First-principles data

Calculations on Zr4TiTaN6 in Amm2 with r2SCAN meta-GGA yield a formation energy of -1.79 eV per atom. With HSE06 hybrid DFT, we obtain for ordered Hg₀.₃₇₅Zn₀.₆₂₅S₀.₇₅Te₀.₂₅ in #156 (+0.5% [0001] uniaxial strain) a computed band gap of 0.57 eV. With r2SCAN+D3(BJ), we obtain for TiSn₂NbSe₈ in #156 a density of states within about 0.4 eV of the Fermi level of 0.285 states/eV per atom, a shear modulus (Hill average) of 23.26 GPa, a Young's modulus (Hill average) of 57.50 GPa, an elastic constant C11 of 123.4 GPa, an elastic constant C12 of 29.98 GPa and an elastic constant C13 of 11.33 GPa. With HSE06 hybrid DFT, we obtain for Zr₂PbB in #166 (lattice fixed to that of Zr₂GaB) a computed band gap of 0.00 eV. With r2SCAN meta-GGA, we obtain for Zr₃CO in #148 a density of states within about 0.2 eV of the Fermi level of 0.407 states/eV per atom. Calculations on Nb₅WC₃N₃ in #156 ((101̄0) plane strained biaxially by -1.5%) with PET-OMAD-S (machine-learned potential) yield a volume of 10.6 Å³ per atom. With r2SCAN meta-GGA, we obtain for GeC in #156 (lattice fixed to that of SiC) a mean electron effective mass of 0.46 electron masses. With r2SCAN meta-GGA, we obtain for SrSnHf₂O₆ in #123 a volume of 13.8 Å³ per atom. Calculations on Co5PtCu in I4mm with BEEF-vdW yield a density of states within about 0.2 eV of the Fermi level of 0.992 states/eV per atom, a spin polarisation near the Fermi level of -69.35 % and a largest spin moment on one atom of 1.687 μB. Calculations on C20H16Br2 in P-1 (+1.6% biaxial strain in the (001) plane) with HSE06+D3 yield a longest distance from H to its first shell of neighbours of 1.086 Å and a strain normal to the (001) plane of -1.235 %. Calculations on MgBeSi₂P₄ in #82 with HSE06 hybrid DFT yield a formation energy of -0.42 eV per atom. Calculations on WC-type MoP with PBEsol+DMFT yield a largest lasting moment of a d shell in the paramagnet of 0.030 μB, a largest instantaneous moment of a d shell of 1.715 μB and a mass enhancement of the quasiparticles of 1.092. Calculations on MgCdScN in #6 (33% unlike-species pairs, Pm ordering) with r2SCAN meta-GGA yield a volume of 18.1 Å³ per atom. Calculations on NbC in #187 ([0001] axis strained by +1.6%, remaining dimensions unchanged) with r2SCAN meta-GGA yield a mean distance to the nearest neighbour of 2.288 Å, a shortest distance from C to its first shell of neighbours of 2.288 Å and a longest distance from C to its first shell of neighbours of 2.288 Å. With SCAN, we obtain for ordered Ge₀.₅Si₀.₅O₂ in #113 ((001) plane strained biaxially by +1.6%) an energy relative to the unstrained cell of 5.605 meV/atom and a mean in-plane stress, positive in tension of 6.964 GPa. With DFT (PBEsol), we obtain for Ga₃AlBAs₅ in #160 (remark: without LO-TO splitting) a highest zone-center phonon frequency of 606 cm⁻¹. Calculations on ZrMn₆GaPb₅ in #187 with HISS (remark: not the ground state) yield a computed band gap of 0.00 eV. With r2SCAN+D3(BJ), we obtain for C₂₃H₁₁F₅Se₂S₂ in #2 a lowest optical phonon at the zone centre (negative if imaginary) of 35.30 cm⁻¹. With PET-MAD-S 1.6+D3(BJ) (machine-learned potential), we obtain for C₄H₄GaI₃N₂ in #2 (at a pressure of 6 GPa) a volume of 14.9 Å³ per atom. Measurements on C4H4GaI3N2 (P-1) at ambient pressure find a volume of 19.56 Å³/atom (123 K, diffraction). With MACE-MPA-0 (machine-learned potential), we obtain for ZrFeNi6 in P4/mmm a formation energy of -0.21 eV per atom. Calculations on CO₂ in #205 (at a pressure of 4 GPa) with r2SCAN-L yield a computed smallest direct gap of 7.348 eV. Calculations on NiPtSi₂ in #26 with HISS yield a volume of 13.1 Å³ per atom. Calculations on ordered Ba₀.₂₅Sr₀.₇₅TiO₃ in #38 with DFT (PBEsol) yield a mean electron effective mass of 0.57 electron masses. Calculations on ordered SnVS₀.₅Te₃.₅ in #156 with v2-sregTM yield a density of states within about 0.4 eV of the Fermi level of 0.557 states/eV per atom, a spin polarisation near the Fermi level of 11.43 % and a largest spin moment on one atom of 1.174 μB.